DFT results

In experiments on unstrained NbP (I41md), the highest zone-centre phonon is 391 cm⁻¹ (single crystal, Raman at room temperature). With DFT (PBEsol), we obtain for NbP (#187) ((0001)-plane biaxial strain: +1.5%) (remark: without LO-TO splitting) a highest Γ-point phonon frequency of 367 1/cm.
Calculations on La3Tl (#221) with DFT (PBEsol) yield a N(E) within ~0.2 eV of E_F of 1.332 states/eV per atom and an average v_F of 2.944 10⁵ m/s.
Calculations on N6Nb3Ta2Ti (#156) ((0001)-plane biaxial strain: +1.6%) with PET-MAD-S 1.6 (machine-learned potential) yield an energy relative to the unstrained structure of 10.18 meV/atom and a mean in-plane normal stress in the tension-positive convention of 9.301 GPa.
With DFT (PBEsol), we obtain for KScHf2O6 (Pmm2) a ΔE_f of -3.20 eV per atom.